Computed values

According to PBEsol, BaPb2BN3 in P4/mmm, #123 has a volume per atom of 18.5 Å^3/atom.
According to rVV10, zirconium tritelluride in P21/m, #11 has a volume per atom of 30.6 Å^3/atom. In experiments on it, the volume is 28.95 Å³/atom (293 K, diffraction).